MnAl2O4 spinel: theory against experiment

### C44
| source | value | notes |
|---|---|---|
| expt. | 124.9 GPa | single crystal, Brillouin scattering |
| r²SCAN | 106 GPa | calculated |
| r2SCANh | 112 GPa | calculated |
| RPBE | 93.7 GPa | calculated |
| optB86b-vdW | 91.8 GPa | calculated |
| PBEsol | 90.1 GPa | calculated |
| HSE06 | 114 GPa | calculated |
| LDA | 87.2 GPa | calculated |
| PBE | 92.6 GPa | calculated |
| revTPSS | 87.8 GPa | calculated |
| r2SCAN+U | 112 GPa | calculated |
| vdW-DF2 | 96.5 GPa | calculated |
| r2SCAN+rVV10 | 104 GPa | calculated |
| PBE0 | 114 GPa | calculated |
| BLYP | 97.2 GPa | calculated |

### Bulk modulus
| source | value | notes |
|---|---|---|
| expt. | 200 GPa | single crystal, Brillouin scattering |
| LDA | 209 GPa | calculated |
| AM05 | 188 GPa | calculated |
| r2SCAN+U | 199 GPa | calculated |
| PBE | 180 GPa | calculated |
| HSE06 | 201 GPa | calculated |
| vdW-DF-cx | 189 GPa | calculated |
| PBEsol, Reuss's bound at 300 K, on the crystal relaxed again in that | 187 GPa | calculated |
| r2SCANh | 207 GPa | calculated |
| r²SCAN | 200 GPa | calculated |
| PBEsol | 191 GPa | calculated |
| PBE0 | 201 GPa | calculated |
| r2SCAN+U, Reuss's bound at 300 K | 193 GPa | calculated |
| vdW-DF2 | 171 GPa | calculated |
| rev-vdW-DF2 | 186 GPa | calculated |

### Néel temperature
| source | value | notes |
|---|---|---|
| expt. | 40 K | by polarised neutron diffraction, on a polycrystal |
| r²SCAN | 70 K | calculated |